Computed values

DFT-PBEsol gives Sr₂CaAl₇ (P4̄m2, #115) a bulk modulus B of 48 GPa. EAM (force field) predicts that CoAg6Al (P4/mmm) (+2.25% biaxial strain in the (001) plane, other dimensions held) has an E_strain of 11.11 meV/atom and a ⟨σ∥⟩ (tension positive) of 4.556 GPa. DFT-PBEsol gives Ga4Al3InAs6Sb2 (Cm) (-1.2% uniaxial strain along [100]) an E_strain of 1.101 meV/atom and a uniaxial stress σ (positive in tension) of -1.130 GPa. DFT-r2SCAN predicts that ScInCS (P2/m, #10) (+0.5% [001] uniaxial strain) has a mean atomic volume of 16.2 A^3/atom. optB88-vdW gives KMgIrCl₆ (P312, #149) (lattice parameters set to RbMgIrCl₆ values) (remark: doubtful) an electron effective mass m* of 3.42 m_e. HSEsol gives lanthanum arsenate (I4₁/amd, #141) a calculated E_gap of 5.95 eV. BLYP predicts that FePd₄Si₂ (R3̄m, #166) has a DOS near EF (about ±0.2 eV) of 0.626 states/eV per atom, a DOS spin polarization near EF of -40.79 % and a largest on-site spin moment of 2.667 μB. SevenNet-l3i5 (machine-learned potential) predicts that Li₄BaAs₂ (R3̄m, #166) has a bulk modulus B of 27 GPa. r2SCAN+D3(BJ) gives stibnite antimony sulfide (Pnma, #62) (+1.5% strain along the [001] axis, no transverse cell relaxation) a directional harmonic mean hole mass ⟨1/mh*⟩⁻¹ of 0.621 m_e, an E_strain of 0.632 meV/atom and a uniaxial stress σ (positive in tension) of 0.623 GPa. GW (G0W0 from r2SCAN) gives ordered LaSc₁.₅Ga₀.₅N₃ (Pm, #6) a calculated lowest direct bandgap of 0.685 eV. HSE03+SOC predicts that Cs₂NaZnF₆ (Fm3̄m, #225) (ε_biax = +1% in the (111) plane, all other strains zero) has a calculated E_gap of 0.00 eV. vdW-DF gives AsS₂ (C2/m, #12) a mean atomic volume of 25.3 A^3/atom. PBEsol+DMFT gives TaNi₂B₄ (Immm, #71) a largest screened d-shell local moment in the paramagnetic phase of 0.068 μB, a maximum instantaneous local moment of a d shell of 1.057 μB and a quasiparticle mass enhancement 1/Z of 1.181. DFT-r2SCAN predicts that lead hafnate (I4/mcm, #140) has a mean atomic volume of 13.8 A^3/atom. Measurements on PbHfO3 (Pbam) find a volume of 14.10 Å³/atom (100 K, diffraction). DFT-HSE06 gives ordered Rb₀.₅Li₀.₅HBrCl (C2, #5) a cell parameter a of 10.53 Å, a b lattice parameter of 8.282 Å, a lattice parameter c of 5.910 Å, a crystallographic density Dx of 2.506 g/cm3, a mean nearest-neighbour distance of 1.932 Å and a conventional-cell β of 123.3 deg. DFT-r2SCAN predicts that LiSr₂AgP₂ (Amm2, #38) has an electron effective mass m* of 0.34 m_e. DFT-r2SCAN predicts that V₄Pt₃Co (P4/mmm, #123) (remark: doubtful: it includes the strain energy of another functional's geometry) has a heat of formation of -0.26 eV/atom. DFT-r2SCAN predicts that AuInS₂ (Pna2₁, #33) has a calculated lowest direct bandgap of 2.232 eV. DFT-PBEsol predicts that Mg₃Hg₃Se₅Te (C2/m, #12) has a DOS near EF (about ±0.4 eV) of 0.249 states/eV per atom. DFT-HSE06 gives SrCa₄MgSe₆ (C2/m, #12) a mean atomic volume of 26.0 A^3/atom. HSE12s predicts that beta-quartz germania has a calculated E_gap of 5.73 eV. In experiments on GeO2 (amorphous), the optical gap is 5.63 eV. DFT-r2SCAN predicts that Ta₄IrCu₃Al₄ (Amm2, #38) (10 GPa) has a DOS near EF (about ±0.4 eV) of 0.506 states/eV per atom. DFT-r2SCAN predicts that LuScTa₂O₈ (P2, #3) (remark: doubtful) has a directional harmonic mean hole mass ⟨1/mh*⟩⁻¹ of 2.174 m_e. DFT (LDA) gives Mn₂Cr₃AlS₈ (R3̄m, #166) a net spin moment of 0.07 μB/atom.